Crystal; Space group; System; Method; Remark; Atomic volume [Å³/atom]; experiment
tantalum niobium bismuth nitride (TaNb3BiN3); Cm; -; PBEsol; -; 14.7; -
Ca2SeH2; P-3m1; -; BEEF-vdW; -; 19.3; -
beryllium zinc selenide (Be3ZnSe4); P-43m; under an applied pressure of 8 GPa; r2SCAN; -; 17.0; -
Cu3SbS4; P-43m; -; PET-OMAD-S (machine-learned potential); -; 19.0; Cu3SbS4 (I-42m): volume 19.55 Å³/atom (diffraction)
calcium manganese iron nitride (Ca4MnFeN4); Cm; -; SOGGA; not the ground state; 14.8; -
Ga4AlPAs4; R3m; -2.25% biaxial strain in the (0001) plane; PBEsol; -; 21.4; -
InB2P3; P3m1; -; SevenNet-0 (machine-learned potential); -; 15.7; -
Ca2MgH6; P-3m1; -; PBEsol+D3(BJ); -; 9.7; -